Formula & Symmetry & Case & Theory & Remark & Volume [Å³ per atom] & experiment \\
\hline
HfNbMoS$_{6}$ (hafnium niobium molybdenum sulfide) & R3 & - & rVV10 & not the ground state & 20 & - \\
Sc3InGa2Al4N10 & C2 & - & HSE & - & 12 & - \\
TiHf$_{2}$SiO$_{8}$ & P2/m & - & MS-B86bl & - & 11 & - \\
TiPdGe (titanium palladium germanide) & P$\bar{6}$2m & ε_[0001] = +2.4%, uniaxial & r²SCAN & - & 16 & unstrained TiPdGe (P-62m): volume = 15.52 Å³/atom (293 K, diffraction) \\
CaRuC (calcium ruthenium carbide) & P4/nmm & P = 3 GPa & GGA-PBEsol & - & 17 & - \\
IrPtAg2Al4 & P4mm & - & r²SCAN & - & 15 & - \\
Zr$_{2}$MnSi$_{2}$ (zirconium manganese silicide) & C2/m & - & HSE03 & - & 16 & - \\
Pt4Cu3 & I4/mmm & - & r²SCAN & - & 14 & - \\